{"formula": "orthorhombic C6H3I3", "sg": "P2_12_12_1", "case": "at a pressure of 6 GPa", "xc": "PET-MAD-S 1.6+D3(BJ) (machine-learned potential)", "cell volume per atom [Å^3/atom]": 14.2, "observed": "C6H3I3 (P212121) at ambient pressure: volume 18.62 Å³/atom (161 K, diffraction)"}
{"formula": "NaIn3Sb2Te2", "sg": "P-4m2", "xc": "r²SCAN", "ΔEf [eV/atom]": -0.48}
{"formula": "monoclinic C13H11Br2N2Sb", "sg": "Cm", "case": "biaxially strained by +0.8% in the (001) plane", "xc": "HSE", "cell volume per atom [Å^3/atom]": 15.0, "observed": "unstrained C13H11Br2N2Sb (Cm): volume 12.23 Å³/atom (120 K, diffraction)"}
{"formula": "PdAgSn6", "sg": "R-3", "xc": "MACE-MPA-0 (machine-learned potential)", "softest optical mode frequency at q = 0 (negative if unstable) [1/cm]": 21.73}
{"formula": "tetragonal Na2NbO4Tl", "sg": "I-42m", "xc": "r²SCAN", "hole effective mass (harmonic mean over directions) [m_0]": 2.115}
{"formula": "CdO", "sg": "Fm-3m", "case": "-2% biaxial strain in the (001) plane", "xc": "GGA-PBEsol", "electronic DOS in a window of about ±0.2 eV centered on the Fermi energy [states/eV per atom]": 0.129, "E(ε) − E(0) [meV atom⁻¹]": 7.392, "mean in-plane stress (negative in compression) [GPa]": -4.846}
{"formula": "tetragonal FePt2", "sg": "I4_1/amd", "case": "↑↓↑↓ spin stacking of (110) planes", "xc": "GGA-PBEsol", "electronic DOS in a window of about ±0.4 eV centered on the Fermi energy [states/eV per atom]": 1.210, "maximum site-projected spin moment [μB]": 3.080, "ΔE relative to the FM-initialized calculation [meV per Fe atom]": 159.4}
{"formula": "BaTa2S6", "sg": "C2/m", "case": "-1% biaxial strain in the (100) plane", "xc": "HSE", "computed Eg^dir [eV]": 2.179, "hole effective mass (harmonic mean over directions) [m_0]": 0.575, "E(ε) − E(0) [meV atom⁻¹]": 1.578, "mean in-plane stress (negative in compression) [GPa]": -0.870}